compound; space group; system; functional; remark; result; experiment
SnZrBa2O6; Fm-3m; Bi_Sn, 1 in 4; HSE06 hybrid DFT; doubtful: the run may have ended in a false, metastable or unconverged electronic or spin state; "calculated largest gap near E_F 2.101 eV; total spin moment per cell 0.000 μ_B; highest spin magnetic moment among all atomic sites 0.000 μ_B"; undoped BaZr0.5Sn0.5O3 (alloy, Pm-3m): band gap = 4.2 eV (UV-vis diffuse reflectance at room temperature)
Lu4SO7; Cm; -; DFT (PBEsol); -; mean atomic volume 13 Å³ per atom; -
TaCs2Br6; Fm-3m; V_Ta^{0}, 36-atom cell; r2SCAN meta-GGA; -; DOS near E_F (about ±0.4 eV) 0.569 states/eV per atom; -
VHf3Te8; R-3m; atomically thin sheet, 2 layers; DFT-LDA; doubtful; highest spin magnetic moment among all atomic sites 1.398 μ_B; -
Sr2InAs2; Cc; neutral In vacancy, 30-atom cell, from the pure elements; HSE06 hybrid DFT; doubtful: it includes the strain energy of another functional's geometry; formation enthalpy -0.5 eV; -
Fe3Ti2Sb2; R3m; (11-20)-oriented surface, 8.3 Å film; r2SCAN meta-GGA; -; "mean nearest-neighbour (NN) spacing 2.443 Å; film thickness t from the outermost nuclear positions 6.720 Å; minimum interatomic distance 2.256 Å"; -
copper indium telluride; Pmn21; (100)-oriented surface, 11.0 Å film; r2SCAN meta-GGA; -; ionization energy 4.8 eV; -
Cu5Ni; Amm2; (010)-oriented surface, 3.8 Å film; r2SCAN meta-GGA; -; surface energy σ 1.9 J/m²; -